Calculated properties

Compound & Space group & System & Theory & Remark & Result & lab value \\
\hline
tetragonal LiAgMoO$_{4}$ & I-4 & - & SevenNet-0 (machine-learned potential) & - & volume 16.6 Å³/atom & - \\
GaAlSe3 & R32 & - & HSE & doubtful: it includes the strain energy of another functional's geometry & formation energy -0.70 eV/atom & - \\
tetragonal NiAgIn$_{4}$ & P4/mmm & at a pressure of 6 GPa & HISS & - & density of states within about 0.2 eV of the Fermi level 0.247 states/eV per atom & - \\
Hg3Zn3S4Te2 & Cm & - & r²SCAN & - & formation energy -0.46 eV/atom & - \\
orthorhombic In$_{4}$AsP$_{2}$Te & Cmmm & - & GGA-PBEsol & - & formation energy -0.06 eV/atom & - \\
ZrPdAg & I4mm & - & r²SCAN & - & density of states within about 0.2 eV of the Fermi level 0.427 states/eV per atom; mean Fermi velocity 4.893 10⁵ m/s; Drude plasma energy (mean over directions) 4.171 eV; Drude plasma energy (in the basal plane) 4.316 eV; Drude plasma energy (along c) 3.867 eV; resistivity times mean free path, ρλ (mean over directions) 15.76 10⁻¹⁶ Ω m² & - \\
monoclinic CaZn$_{2}$PCl$_{3}$ & Pm & - & r²SCAN & doubtful & hole mass (harmonic mean over directions) 1.643 m_e & - \\
orthorhombic V$_{4}$NiPd & Cmmm & biaxial ε$_{∥}$ = -3%, (001) plane & r²SCAN & - & lattice constant a 3.848 Å; lattice constant b 11.71 Å; lattice constant c 3.410 Å; density 7.974 g/cm³; mean distance to the nearest neighbour 2.569 Å; shortest distance from V to its first shell of neighbours 2.567 Å & - \\
tetragonal SnGe$_{4}$C & I-4m2 & - & r²SCAN+rVV10 & - & density of states within about 0.2 eV of the Fermi level 0.177 states/eV per atom & - \\
CaF2 & Fm-3m & - & r²SCAN & without LO-TO splitting & highest zone-center phonon 331 cm-1 & highest zone-centre phonon 320 cm⁻¹ (fluorite, Raman spectroscopy) \\
trigonal AgTlSnF$_{6}$ & P312 & - & GGA-PBEsol & - & electron effective mass 0.65 m_e & - \\
α-Ti & - & ε_[1-100] = -2.4%, uniaxial & r²SCAN & - & density of states within about 0.2 eV of the Fermi level 0.967 states/eV per atom; mean Fermi velocity 3.023 10⁵ m/s; Drude plasma energy (mean over directions) 3.905 eV; resistivity times mean free path, ρλ (mean over directions) 11.87 10⁻¹⁶ Ω m²; energy relative to the unstrained cell 4.946 meV/atom; uniaxial stress, positive in tension -3.577 GPa & unstrained Ti (P63/mmc): plasma energy 2.52 eV (Drude fit by eye to infrared optical constants) \\
rhombohedral ordered Sr$_{0.5}$Ca$_{0.5}$O & R-3m & - & HSE & - & theoretical band gap 4.94 eV & - \\
zincblende InSb & - & ε_[001] = +1.2%, uniaxial & r²SCAN & - & mean lattice thermal conductivity at 300 K 16.07 W/(m K); lattice thermal conductivity across the c axis at 300 K 15.99 W/(m K); lattice thermal conductivity along the c axis at 300 K 16.22 W/(m K); mean lattice thermal conductivity at 300 K with a single isotope of each element 16.18 W/(m K) & InSb (F-43m): thermal conductivity 18 W/(m K) (1e+17 carriers per cm³, 273 K, n-type); unstrained InSb (F-43m): thermal conductivity 16 W/(m K) (300 K, lattice part); unstrained InSb (zincblende, F-43m): thermal conductivity 18 W/(m K) (298 K) \\
trigonal Li$_{2}$PbSe$_{2}$ & P-3m1 & - & GGA-PBEsol & - & formation energy -0.95 eV/atom & - \\
trigonal Sn$_{6}$SiC & P3m1 & biaxial ε$_{∥}$ = -0.75%, (0001) plane & PET-OMat-S (machine-learned potential) & - & volume 29.0 Å³/atom & - \\
rhombohedral RbAu$_{3}$Si & R3m & - & r²SCAN & - & theoretical band gap 0.16 eV & - \\
NiWO4 & P2/c & -0.75% biaxial strain in the (010) plane & GGA-PBEsol & not the ground state & lowest optical phonon at the zone centre (negative if imaginary) 99.18 cm⁻¹ & - \\
hexagonal Zr$_{4}$GaN$_{2}$S & P-6m2 & - & vdW-DF3-opt1 & - & density of states within about 0.2 eV of the Fermi level 0.394 states/eV per atom & - \\
tetragonal FeNi$_{3}$Al$_{4}$ & P4/mmm & - & r²SCAN & - & formation energy -0.55 eV/atom & - \\
Ni3Cu & P4/mmm & - & EAM (force field) & - & volume 11.1 Å³/atom & - \\
orthorhombic TiW & Imma & - & SOGGA & - & volume 15.7 Å³/atom & - \\
monoclinic Ta$_{2}$Nb$_{7}$ & C2/m & biaxial ε$_{∥}$ = +2%, (100) plane & HSE12s & - & density of states within about 0.2 eV of the Fermi level 1.147 states/eV per atom; mean in-plane stress, positive in tension 0.487 GPa & - \\
rutile SnO$_{2}$ & P4$_{2}$/mnm & - & GGA-PBEsol & without LO-TO splitting & highest zone-center phonon 734 cm-1 & highest zone-centre phonon 781 cm⁻¹ (Raman) \\
Sc2TaAsO8 & Cmmm & - & r²SCAN & - & electron effective mass 0.73 m_e & - \\
Fe2Co3Ni & P4mm & - & SevenNet-0 (machine-learned potential) & - & lowest optical phonon at the zone centre (negative if imaginary) 91.82 cm⁻¹ & - \\
hexagonal Cu$_{5}$In & P-62m & - & SevenNet-0 (machine-learned potential) & - & volume 13.5 Å³/atom & - \\
trigonal ordered In$_{0.5}$Al$_{0.5}$P & P3m1 & +3% equibiaxial strain in (0001), other strain components zero & DD-RSH-CAM & - & theoretical smallest direct gap 2.046 eV & In0.5Al0.5P (zincblende random alloy, F-43m): smallest direct gap 2.6 eV (film, low-temperature optical absorption) \\
TaRu2RhAl2 & P4mm & - & WC & - & density of states within about 0.2 eV of the Fermi level 0.460 states/eV per atom & - \\
cubic IrAg$_{7}$ & Fm-3m & - & HISS & without LO-TO splitting & highest zone-center phonon 182 cm-1 & - \\
rhombohedral Bi$_{2}$S$_{3}$ & R-3c & - & r²SCAN & without LO-TO splitting & highest zone-center phonon 288 cm-1 & - \\
Cu2Si & Fm-3m & - & revTPSS & - & formation energy 0.10 eV/atom & - \\